Formula, Space group, System, Theory, Remark, Result, experiment
CdY4Zn2Al, R-3m, -, PET-OMAD-S (machine-learned potential), -, compression modulus 59 GPa, -
NiCu, Amm2, -, r2SCAN+rVV10, -, calculated energy gap 0.0 eV, -
Li2AlIrO4, P2/m, -, N12, without LO-TO splitting, highest-frequency Γ mode without LO–TO splitting 620 cm-1, -
CuAlCOCl4, P-1, -0.5% strain applied along the [100] axis, r2SCAN+D3(BJ), -, mean atomic volume 23 A^3/atom, "unstrained CuAlCOCl4 (P-1): volume = 24.41 Å³/atom (298 K, diffraction)"
MnCr2Se4, P-1, -, LDA, -, largest atomic spin magnetic moment 4.172 μB, -
K2CuIrH6, P-3m1, -, PBEsol0+SOC, -, mean atomic volume 14 A^3/atom, -
ordered In0.8Ga0.2P0.6As0.4, R3m, +1.5% strain applied along the [11-20] axis, PBEsol, -, lowest zone-center optical phonon frequency (negative if imaginary) 33.02 cm-1, -
LiTaF6, Fm-3m, -, LDA, -, mean atomic volume 14 A^3/atom, -
Ca2CdP2, P3m1, -, PBEsol, -, shear modulus (VRH average) 29.72 GPa; Young's modulus (Voigt–Reuss–Hill average) 75.07 GPa; stiffness matrix element C11 98.38 GPa; stiffness matrix element C12 40.77 GPa; stiffness matrix element C13 38.00 GPa, -
Hf2RhCu3, P4mm, at 16 GPa, PET-OMat-S (machine-learned potential), without LO-TO splitting, highest-frequency Γ mode without LO–TO splitting 227 cm-1, -
CsBrCl2, R-3m, -, LDA (VWN), -, calculated energy gap 2.3 eV, -
AlSe, P63/mmc, -, mTASK, -, N(E) within ~0.2 eV of E_F 0.332 states/eV per atom; mean Fermi speed 5.719 10⁵ m/s, -
TaVSi2SbP, P4mm, -, LAK, doubtful: it includes the strain energy of another functional's geometry, formation energy referenced to the P4mm phases of TaVSi2Sb2 and TaVSi2P2 112.6 meV/atom, -
Pb2SiGeC2, P3m1, -, PET-MAD-S 1.6 (machine-learned potential), -, compression modulus 55 GPa, -
Si, Ia-3, -1.2% strain applied along the [111] axis, PBEsol, -, ΔE vs. the undeformed cell 1.264 meV/atom; uniaxial tensile stress (negative in compression) -1.862 GPa, -
TiSn3Te7S, Pm, -, rVV10, -, crystal density 5.765 g/cm³; nearest-neighbor distance averaged over all atoms 2.840 angstrom; a-axis lattice constant 6.248 angstrom; lattice parameter b 4.051 angstrom; c 15.18 angstrom; cell angle beta (conventional cell) 94.85 deg, -
ordered MnCo2Al1.5In1.5, I4/mmm, -, MACE-MPA-0 (machine-learned potential), -, compression modulus 130 GPa, -
MnGeF6, P-1, -, HISS, -, highest zone-center phonon frequency of the computed cell 688.6 cm-1; largest atomic spin magnetic moment 4.506 μB, -
ordered Sn0.5Ge0.5, P4/nmm, -, optB88-vdW, -, N(E) within ~0.2 eV of E_F 0.508 states/eV per atom; mean Fermi speed 10.42 10⁵ m/s, -
ordered Sr2SBr0.5Cl1.5, Cm, -, r2SCAN, without LO-TO splitting, highest-frequency Γ mode without LO–TO splitting 233 cm-1, -
LaTiBiO6, P312, -, HSE06, -, m_e* 0.63 m0, -
Co3Si, P63/mmc, -, PBEsol, without LO-TO splitting, highest-frequency Γ mode without LO–TO splitting 374 cm-1, -
Al7P4Sb3, R3m, same cell size and shape as Ga7P4Sb3, PBEsol, without LO-TO splitting, highest-frequency Γ mode without LO–TO splitting 453 cm-1, -
ZnVO3, Cmcm, -, HISS, -, magnetic moment 0.2 μB per atom, -